Simulation summary

FeGa8Si7O28 (space group P1, triclinic) | PBE0 | volume: 11.2 Å³/atom
FePdSb6 (space group Pn-3, cubic) | r2SCAN+rVV10 | formation energy: -0.15 eV/atom
Y5V2O12 (space group P-1) | r2SCAN+U | magnetic moment: 0.00 μB/atom
Cu6GaO8 (space group Fm-3m, cubic) | r2SCANh (remark: the magnetic order is undecided) | largest atomic moment: 0.66 μB | magnetisation: 0.06 T
Cd2ZnSe3 (space group Imm2, orthorhombic) | HSE06 with spin-orbit coupling where it matters, averaged at 300 K, over all directions | mean hole mass in HSE06: 0.66 mₑ
wurtz-kesterite Ag2ZnSiS4 | r²SCAN | electronic permittivity by r2SCAN: 5.76
Cu8Ga7IrO16 (space group P1, triclinic) | r²SCAN (remark: the magnetic order is undecided) | largest atomic moment: 0.36 μB | magnetisation: 0.06 T | lead of parallel spins over the best other order: 0.0 meV per magnetic atom
Cu7PdP8N16 (space group I-4, tetragonal) | B3LYP | theoretical band gap: 2.49 eV
ordered Mg0.25Cd0.25Zn0.5Se (space group I-42m, tetragonal), As_i | the study of a defect (r2SCAN+rVV10, against HSE06's band edges) | defect's formation energy in mid-gap, under the growth that favours it: 2.87 eV | interstitial's formation energy in mid-gap, from its element: 2.87 eV
Ti6Ga2O (space group Fm-3m, cubic), element: Ti | PBEsol+U+V | mean U by linear response: 4.92 eV | mean V to the ligands by linear response: 0.81 eV
Mn2Co3Ga (space group Cmmm) | r²SCAN | mean energy of a set of vacancies: 1.11 eV
Ga3SbTe3 (space group Cm, monoclinic), (100) slab | r2SCAN+rVV10 (remark: may be polar) | surface energy: 0.51 J/m2
ordered Sc0.125Ga0.875N (space group Cm, monoclinic), H_i | r2SCAN, against HSE06's band edges | defect's donor level, below the conduction-band bottom: 0.42 eV | defect's deepest level, from the nearer band edge: 0.42 eV | defect's acceptor level, above the valence-band top: 2.96 eV | formation energy of interstitial H⁺ at the valence-band top: -0.73 eV
ordered ZnTe0.5S0.5 (space group P3m1, trigonal), (11-20) slab | r2SCAN+rVV10 | ionization potential: 5.34 eV
Na2CdSnS4 (space group I-4, tetragonal) | the study of doping limits (r2SCAN, against HSE06's band edges) | n-type doping limit below the conduction-band bottom: 0.379 eV
TiTaC (space group Pnma) | r²SCAN | density: 9.92 g/cm³ | energy above competing phases: 10 meV/atom | cohesive energy: 7.48 eV/atom | states at Fermi level: 0.48 per eV per atom
InSe (space group R3m, rhombohedral) | HSE06+D3 | volume: 28.1 Å³/atom
Ba4BiAsO (space group I4mm, tetragonal) | r2SCAN+rVV10 | magnetic moment: 0.00 μB/atom
Sr3Ge2O7 (space group P-1, triclinic) | r2SCAN+rVV10 | volume: 17.4 Å³/atom
NbNi15Si24 (space group P3m1, trigonal), (01-11) slab, no spin | r²SCAN | surface energy: 1.57 J/m2
Ba4MgAg3 (space group Pmm2, orthorhombic) | GGA-PBEsol | shear modulus: 10 GPa | Young's modulus: 26 GPa
La8CuGa7O24 (space group P-1) | HSE | volume: 11.8 Å³/atom
AlB2-type MgB2 | r2SCAN+rVV10 | volume: 9.5 Å³/atom [observed: volume = 9.68 Å³/atom (diffraction)]
Sr2Rh3Ge5 (space group Ibam, orthorhombic) | r²SCAN | magnetic moment: 0.00 μB/atom